RPBE gives a (021)-oriented CoPd surface [#63] an electron work function of 4.3 eV. r2SCAN+U gives CoSc2HfO6 [Ibca] a modulus of elasticity in shear of 72 GPa and an E of 191 GPa. r2SCAN gives calcium pyroarsenate (Ca2As2O7) [#227] a bulk modulus B_0 of 174 GPa. r2SCAN predicts that a (0001)-oriented Zr4W3Re5 surface [#166] has a surface energy γ of 3.1 J/m2. the study of a molecule's splitting in DFT (r2SCAN, on a path from the gas that only a learned potential relaxed) gives a (01-14)-oriented La6AuTe5 surface [#164] (remark: on (01−14)) an E_a(H2(g) dissociative adsorption, r2SCAN) of 0 eV. r2SCAN predicts that Rb2GdScO4 [#13] has an E_f of -2.9 eV atom⁻¹. r2SCAN gives RbTi10Nb5Tl2PbSn4 [#12] a magnetic moment of 0.0 μB/atom. r2SCAN predicts that Ta9As2S6 [#189] has a magnetic moment of 0.0 μB/atom. r2SCANh gives In2SiO5 [#58] a volume of 14 Å^3/atom. r2SCAN predicts that Ca2PtAuC8 [#187] has a volume of 14 Å^3/atom. a hybrid's calculation of manganese's light (HSE06 ΔSCF on r2SCAN+U's structure, scaled to measurement) predicts that Ba2ZnTeO6 [R-3m] has a Mn²⁺ emission energy of 1.68 eV. HSE06 gives Bi12RhTa2TcO28 [P1] a magnetic moment of 0.0 μB/atom. r2SCAN gives KSr2PCl2 [#194] a bulk modulus B_0 of 28 GPa. r2SCAN predicts that a (101)-oriented MnAg5Sb2 surface [#25] has a surface energy γ of 0.6 J/m2. G0W0@r2SCAN gives MgBe2N2 [#164] (atoms: as cut) a calculated E_g (G0W0) of 6.24 eV. r2SCAN predicts that ordered HfTa0.5Nb0.5C2 [#119] has a magnetic moment of 0.0 μB/atom. the study of a defect in HSE06 (with r2SCAN's lattice and size correction) predicts that an arsenic atom occupying a silicon lattice site (As_Si) in ScInSiO5 [#62] has an As donor level below the conduction band minimum (HSE06) of 1.60 eV, an E_A − E_VBM of the defect (HSE06) of 3.10 eV and a deepest defect energy level above the VBM or below the CBM, whichever is closer (DFT-HSE06) of 1.60 eV. r2SCAN gives ordered In0.5GaAl0.5O3 [#12] a bulk modulus B_0 of 173 GPa. r2SCAN gives ZrAl2Sn [#139] a mass per unit volume of 5.72 g cm⁻³, a cohesive energy (E_coh) of 4.38 eV atom⁻¹ and an electronic DOS g(E_F) of 0.319 per eV per atom. r2SCAN+rVV10 gives Mg4Zn4As2Te3Se2 [#160] a magnetic moment of 0.0 μB/atom. r2SCAN gives TiAl3-type HfGa3 a calculated energy band gap of 0.0 eV. r2SCAN gives MoSi63 [#215] a magnetic moment of 0.0 μB/atom. r2SCAN+rVV10 gives Bi3Ga5O12 [R3c] a calculated energy band gap of 3.3 eV. r2SCANh gives Sr5CaCu12Si6Se24 [#5] a calculated energy band gap of 1.8 eV. r2SCAN predicts that the (100) surface of AlCrTa2O8 [Imm2] has a surface energy γ of 1.1 J/m2. r2SCAN predicts that Hf2NiSi4SbTe [Cmmm] has an E_f of -0.5 eV atom⁻¹. r2SCAN gives IrPd11Au4Sn12Sb4 [#8] a mass per unit volume of 10.14 g cm⁻³, an energy relative to competing phases of 35 meV atom⁻¹, a cohesive energy (E_coh) of 3.98 eV atom⁻¹ and an electronic DOS g(E_F) of 0.40 per eV per atom. r2SCAN gives Na3SeF [Pm-3m] a bulk modulus B_0 of 38 GPa. r2SCAN predicts that MoSi2P4 [R3m] has a volume of 19 Å^3/atom. HSE06 gives MgInF3 [#221] a calculated minimum direct energy gap of 4.05 eV and a calculated energy gap including spin-orbit interaction of 3.65 eV. r2SCAN predicts that a (100)-oriented Ta2ReOs4GeB2 surface [#127] has a surface energy γ of 3.0 J/m2. a learned potential (on structures that it relaxed and DFT didn't) gives zinc oxide (ZnO) [#223] (ion: O, by: vacancy, directions: 3) an O vacancy migration barrier for 3D diffusion (machine-learning potential) of 1.41 eV.